| formula | system | measured | theory | volume [Å³ per atom] |
|---|---|---|---|---|
| CuAl2-type Ta2Ni | under biaxial strain of +1.5% in the (001) plane | unstrained Ta2Ni (I4/mcm): volume 15.69 Å³/atom (diffraction) | DFT-PBEsol | 16 |